We ran r²SCAN on orthorhombic zinc tin nitride in Pna21 and found that its atomic volume is 13.5 Å³/atom.
We ran LDA on ordered Si0.5Sn0.5 in P3m1 and found that its atomic volume is 25.8 Å³/atom.
We ran MACE-MPA-0 (machine-learned potential) on CoP2Zr in P4/nmm (+1% uniaxial strain parallel to [001]) and found that its atomic volume is 14.3 Å³/atom.
We ran PBEsol on ordered SrHf0.5Ti0.5O3 in Amm2 and found that its atomic volume is 12.9 Å³/atom.
We ran PET-OMAD-S (machine-learned potential) on Al2AsGaP2 in P3m1 (-1.5% equibiaxial strain in (10-10)) and found that its atomic volume is 20.7 Å³/atom.
We ran PET-MAD-S 1.6 (machine-learned potential) on O12P3RbSn2 in R-3 (-0.8% uniaxial strain parallel to [0001]) and found that its atomic volume is 13.4 Å³/atom. Experimentally, unstrained O12P3RbSn2 (R-3) has a volume of 13.39 Å³/atom (293 K, diffraction).
We ran r²SCAN on HfSi8TaTi6 in Pmm2 and found that its atomic volume is 15.0 Å³/atom.
We ran PET-OMat-S (machine-learned potential) on CuMnN2Rb in P-4m2 and found that its atomic volume is 16.6 Å³/atom.
We ran LDA on Sb2Se2Te in R-3m (+2% biaxial strain in the (0001) plane) and found that its atomic volume is 27.5 Å³/atom. In experiments on unstrained Sb2Se2Te (R3m), the volume is 28.79 Å³/atom (diffraction).
When LaPd5 in P6/mmm is calculated with PBE, the atomic volume is 18.8 Å³/atom. As measured, it has a volume of 17.97 Å³/atom (diffraction).
We ran PBEsol on BC5Hf3Ta3 in Cm (+0.8% equibiaxial strain in (001)) and found that its atomic volume is 11.8 Å³/atom.
When Mo2N3Zr in Immm is calculated with r²SCAN, the atomic volume is 10.9 Å³/atom.